Simulation summary

MACE-MPA-0 (machine-learned potential) run on ordered RuGe0.125Si0.875 (No. 8) finished: volume = 14.0 Å³ per atom
DFT-LDA run on TaWS2Se2 (No. 187) finished: volume = 19.0 Å³ per atom
BLYP run on Y3TlZnP4 (P-43m), at 1 GPa finished: volume = 31.1 Å³ per atom
GFN1-xTB (tight binding) run on Ge5Si (No. 119) finished: volume = 23.9 Å³ per atom
GGA-PBE run on BaSb2 (barium antimonide) (No. 11), +3% uniaxial strain along [010] finished: volume = 36.8 Å³ per atom
PET-OMat-S (machine-learned potential) run on A15 Mo3Os (Pm-3n) finished: volume = 15.5 Å³ per atom [experimental value: volume 15.33 Å³/atom (diffraction)]
PBE+rVV10L run on TiNbCN (P4/mmm) finished: volume = 10.6 Å³ per atom
PET-OMAD-S (machine-learned potential) run on GaAlO3 (gallium aluminum oxide) (No. 155), at 7.5 GPa finished: volume = 8.9 Å³ per atom
GGA-PBEsol run on WC-type VN, at 9 GPa finished: volume = 8.2 Å³ per atom [experimental value: VN (Fm-3m) at ambient pressure: volume 8.79 Å³/atom (diffraction)]
PW91 run on ordered PbHf0.5Ti0.5O3 (No. 38) finished: volume = 13.8 Å³ per atom
MACE-MPA-0 (machine-learned potential) run on L12 MnPt3 (Pm-3m) finished: volume = 15.2 Å³ per atom [experimental value: volume 14.80 Å³/atom (diffraction)]
r²SCAN run on rock-salt InN (No. 225) finished: volume = 12.7 Å³ per atom [experimental value: InN (P63mc): volume 15.39 Å³/atom (diffraction)]
GGA-PBEsol run on ordered Ge0.1Si0.9 (No. 8) finished: volume = 20.4 Å³ per atom
PET-OMat-S (machine-learned potential) run on NiGe (P63/mmc) finished: volume = 14.1 Å³ per atom [experimental value: NiGe (Pnma): volume 13.40 Å³/atom (diffraction)]
SevenNet-0 (machine-learned potential) run on Hf3CN2 (No. 12), C2/m order with 50% unlike pairs finished: volume = 12.0 Å³ per atom
PET-OMAD-S (machine-learned potential) run on ordered W0.4Mo0.6 (No. 12), -1% uniaxial strain along [001] finished: volume = 15.4 Å³ per atom
PET-MAD-S 1.6 (machine-learned potential) run on Li2PbGeSe4 (I-4) finished: volume = 27.9 Å³ per atom
r²SCAN+D3(BJ) run on Al2TeSe (R3m) finished: volume = 28.0 Å³ per atom
PET-OMat-S (machine-learned potential) run on ordered Sn0.2Si0.8C (No. 160), -2.4% uniaxial strain along [1-100] finished: volume = 11.4 Å³ per atom
GGA-PBEsol run on spinel ZnGa2O4 (Fd-3m), +3.6% uniaxial strain along [111] finished: volume = 10.6 Å³ per atom
optB88-vdW run on PdPtGeSi (No. 11), -1% biaxial strain in the (100) plane finished: volume = 16.3 Å³ per atom
GGA-PBEsol run on LaLuAl2O6 (P4/mmm), at 3 GPa finished: volume = 10.0 Å³ per atom
GGA-PBEsol run on Nb3Zr2C2N3 (No. 160), at 3 GPa finished: volume = 11.1 Å³ per atom
GGA-PBEsol run on HfNb intermetallic (No. 11) finished: volume = 19.4 Å³ per atom
GFN1-xTB (tight binding) run on 3R-WS2 (R3m) (remark: doubtful: it relaxed to a cell whose proportions differ from the given one's by over 8%) finished: volume = 16.9 Å³ per atom [experimental value: volume 17.74 Å³/atom (diffraction)]
r²SCAN run on TiSiO4 (No. 65) finished: volume = 9.1 Å³ per atom
GGA-PBEsol run on Zr3C2 (zirconium carbide) (No. 194) finished: volume = 15.4 Å³ per atom
GGA-PBEsol run on Pb2BiVO6 (P4/mmm) (remark: not the ground state) finished: volume = 14.1 Å³ per atom [experimental value: Pb2BiVO6 (Pc): volume 16.36 Å³/atom (diffraction)]
CHGNet 0.3.0 (machine-learned potential) run on KAgBr2 (P-3m1), -0.75% biaxial strain in the (0001) plane finished: volume = 29.9 Å³ per atom
MACE-MPA-0+D3(BJ) (machine-learned potential) run on YIn2AlO6 (R3) finished: volume = 12.2 Å³ per atom
PET-OMat-S (machine-learned potential) run on Cd6S3Se2Te (P2/m) finished: volume = 24.3 Å³ per atom
GGA-PBE run on spinel Co2NiS4 finished: volume = 14.6 Å³ per atom